LaPtSb (P63mc): calculated and measured properties

Lattice constant c. Calculations give 8.438 Å with r2SCAN and 8.167 Å with PBEsol. Experiment gives 8.26 Å.